First-principles data

- TiAuPdSn [F-43m], at 15 GPa: PBEsol density of states within about 0.2 eV of the Fermi level 0.580 states/eV per atom
- Nb3TiO8 [P2/m]: MACE-MPA-0 (machine-learned potential) (remark: without LO-TO splitting) highest zone-center phonon frequency 553 cm⁻¹
- Cd3In2GeO8 [Cm], +2.25% biaxial strain in the (001) plane: PBE longest distance from O to its first shell of neighbours 2.295 Å, strain normal to the (001) plane -3.887 %
- HfPtS4 [P2/m]: PET-OMAD-S+D3(BJ) (machine-learned potential) shear modulus (Hill average) 29.86 GPa, Young's modulus (Hill average) 75.03 GPa
- ordered AlTa0.5Nb0.5O4 [I-4]: PBE hole mass (harmonic mean over directions) 0.999 m_e
- Ga3AlO6 [Cm]: PBE0@PBE calculated band gap 4.89 eV [experiment: Al0.5Ga1.5O3 (alloy, monoclinic beta, C2/m): band gap 5.15 eV (film, XPS energy loss onset)]
- ordered Sn0.5Ge0.5 [Pmm2], -2% uniaxial strain along [010]: PBE calculated band gap 0.00 eV
- MoTi2VO8 [Cmm2]: revPBE net magnetic moment 0.25 μB per atom